{"compound": "Hf₂GeSiO₈", "space_group": "P4̄m2, No. 115", "method": "PBEsol", "hole mass (harmonic mean over directions) [m_e]": 3.192}
{"compound": "Ga₇PAs₆", "space_group": "R3m, No. 160", "system": "using the Al₇PAs₆ cell parameters", "method": "r2SCAN+rVV10", "hole mass (harmonic mean over directions) [m_e]": 0.138}
{"compound": "Cs₂Ag₂HfSe₄", "space_group": "C222, No. 21", "method": "SCAN", "hole mass (harmonic mean over directions) [m_e]": 0.784}
{"compound": "C4H9PO4S", "space_group": "Pc", "method": "rVV10", "remark": "doubtful: the cell isn't fully relaxed", "hole mass (harmonic mean over directions) [m_e]": 1.782}
{"compound": "K₅AuCl₄", "space_group": "C2/m, No. 12", "method": "r2SCAN-L", "hole mass (harmonic mean over directions) [m_e]": 2.399}
{"compound": "FeSi₂C₆P₆", "space_group": "P3̄1m, No. 162", "method": "rVV10", "remark": "doubtful", "hole mass (harmonic mean over directions) [m_e]": 0.150}
{"compound": "Cu₄B₄TeSSe₆", "space_group": "P1, No. 1", "method": "PBEsol", "hole mass (harmonic mean over directions) [m_e]": 0.333}
{"compound": "CdMgSe2", "space_group": "P3m1", "method": "LDA", "hole mass (harmonic mean over directions) [m_e]": 0.413}
{"compound": "YCuTe₂", "space_group": "C2/m, No. 12", "method": "SCAN", "hole mass (harmonic mean over directions) [m_e]": 0.318}
{"compound": "hexagonal WO₃", "space_group": "P6/mmm, No. 191", "system": "under biaxial strain of -1% in the (112̄0) plane", "method": "r2SCAN", "remark": "doubtful", "hole mass (harmonic mean over directions) [m_e]": 1.818}
{"compound": "Y₂O₂Te", "space_group": "I4/mmm, No. 139", "system": "under biaxial strain of +2% in the (110) plane", "method": "rSCAN", "hole mass (harmonic mean over directions) [m_e]": 0.437, "energy relative to the unstrained cell [meV/atom]": 8.046, "mean in-plane stress, positive in tension [GPa]": 3.335}
{"compound": "BaNa₂GeSSe₃", "space_group": "P1, No. 1", "method": "LDA", "hole mass (harmonic mean over directions) [m_e]": 1.042}
{"compound": "Cd3Mg3S2Te4", "space_group": "Pm", "method": "LDA", "hole mass (harmonic mean over directions) [m_e]": 0.315}
{"compound": "RbAlP", "space_group": "C2/m, No. 12", "system": "uniaxial [010] strain of -1.6%", "method": "GLLB-SC", "hole mass (harmonic mean over directions) [m_e]": 0.597}
{"compound": "Bi2AlS4Cl", "space_group": "C2/m", "method": "r2SCAN", "hole mass (harmonic mean over directions) [m_e]": 0.695, "shear modulus (Hill average) [GPa]": 20.91, "Young's modulus (Hill average) [GPa]": 51.40, "Poisson's ratio (Hill average)": 0.229, "longitudinal speed of sound in a polycrystal [km/s]": 3.327}
{"compound": "C20H17N3O3", "space_group": "P1", "system": "at 0.5 GPa", "method": "rVV10", "remark": "doubtful", "hole mass (harmonic mean over directions) [m_e]": 8.739}
{"compound": "eitelite Na₂MgC₂O₆", "method": "rSCAN", "remark": "doubtful", "hole mass (harmonic mean over directions) [m_e]": 6.428}
{"compound": "Ag₃NbSe₂Te₂", "space_group": "Fmm2, No. 42", "method": "optB88-vdW", "remark": "doubtful", "hole mass (harmonic mean over directions) [m_e]": 0.530}
{"compound": "ZnAl₂O₄ spinel", "space_group": "Fd3̄m, No. 227", "method": "LDA", "remark": "doubtful", "hole mass (harmonic mean over directions) [m_e]": 0.913}
{"compound": "V2OH2F2", "space_group": "C2/c", "system": "+2.4% shear strain between [010] and [001]", "method": "r2SCAN", "remark": "doubtful", "hole mass (harmonic mean over directions) [m_e]": 4.084}
{"compound": "Zn₆SSeTe₄", "space_group": "P3m1, No. 156", "method": "PBEsol", "hole mass (harmonic mean over directions) [m_e]": 0.231}
{"compound": "α-O", "space_group": "C2/m, No. 12", "system": "at 3 GPa", "method": "mBJ", "remark": "doubtful", "hole mass (harmonic mean over directions) [m_e]": 6.055}
{"compound": "Pb₂Cd₂SSe₃", "space_group": "Cm, No. 8", "system": "at 1.5 GPa", "method": "WC", "hole mass (harmonic mean over directions) [m_e]": 0.436}
{"compound": "TiS₃", "space_group": "P2₁/m, No. 11", "system": "shear strain of +4.5% between the [010] and [001] directions", "method": "GLLB-SC", "hole mass (harmonic mean over directions) [m_e]": 0.712, "observed": "unstrained TiS3 (P21/m): hole mass = 0.95 m_e (along b, nano-ARPES)"}
{"compound": "InPO₄", "space_group": "P6₂22, No. 180", "method": "TASK", "remark": "doubtful", "hole mass (harmonic mean over directions) [m_e]": 2.678}
{"compound": "CsAgAu₂Se₂", "space_group": "C2/m, No. 12", "system": "+1.6% (001) biaxial strain, out-of-plane dimension fixed", "method": "PBEsol", "hole mass (harmonic mean over directions) [m_e]": 0.447, "energy relative to the unstrained cell [meV/atom]": 1.848, "mean in-plane stress, positive in tension [GPa]": 0.609}
{"compound": "LaCO", "space_group": "C2/m, No. 12", "method": "PBEsol+SOC", "remark": "doubtful", "hole mass (harmonic mean over directions) [m_e]": 2.144}
{"compound": "Cd₄GeSiO₈", "space_group": "P2/m, No. 10", "system": "using the Cd₄SnSiO₈ cell parameters", "method": "SOGGA11", "remark": "doubtful", "hole mass (harmonic mean over directions) [m_e]": 5.524}
{"compound": "InGa₅Te₃Se₃", "space_group": "Cm, No. 8", "system": "+1% (001) biaxial strain, out-of-plane dimension fixed", "method": "vdW-DF-cx", "hole mass (harmonic mean over directions) [m_e]": 0.406}
{"compound": "CuZnScSe3", "space_group": "Cm", "method": "PBEsol", "remark": "doubtful", "hole mass (harmonic mean over directions) [m_e]": 0.547}
{"compound": "Bi₂TeO₆", "space_group": "Cmce, No. 64", "system": "at 9 GPa", "method": "SG4", "hole mass (harmonic mean over directions) [m_e]": 4.283, "median energy of the optical transitions [eV]": 6.822}
{"compound": "HgAt₂", "space_group": "I4̄2d, No. 122", "method": "LDA", "hole mass (harmonic mean over directions) [m_e]": 0.244, "shear modulus (Hill average) [GPa]": 6.47, "Young's modulus (Hill average) [GPa]": 16.91, "elastic constant C11 [GPa]": 19.69, "elastic constant C12 [GPa]": 12.41}